VS2, point defect S_V^0 in a sheet, supercell size: 36 atoms; PBEsol; average DOS within approximately ±0.4 eV of the Fermi level: 0.524 states/eV per atom; spin polarization around the Fermi energy: -2.15 %; net μ_spin per cell: 4.348 μB; maximum spin magnetic moment on a single atom: 0.523 μB
Al5Mo (10-10) surface (space group P6322), t_film = 4.2 Å; r2SCAN; average DOS within approximately ±0.2 eV of the Fermi level: 0.577 states/eV per atom
RuSeTe (100) surface (space group Pmn21), t_film = 3.9 Å; PBE; γ_surf: 0.79 J/m^2
NiCoSi2 (010) surface (space group Pmn21), t_film = 5.2 Å; PBE; WF: 4.93 eV
FeMg2SrH8 (10-10) surface (space group P-3m1), t_film = 7.8 Å; MS2 (remark: doubtful); calculated electronic band gap: 2.71 eV
Ga2FeS4 (space group P-3m1); MACE-MPA-0 (machine-learned potential) (remark: doubtful: it includes the strain energy of another functional's geometry); formation energy: -0.53 eV per atom
D0a Ni3Ta; PET-OMat-S (machine-learned potential); atomic volume: 12.3 A^3/atom; vs lab value: volume = 12.34 Å³/atom (diffraction)
Pt2Mo-type Ni2V (010) surface, t_film = 3.5 Å; PW91 (remark: doubtful: it includes the strain energy of another functional's geometry); γ_surf: 3.09 J/m^2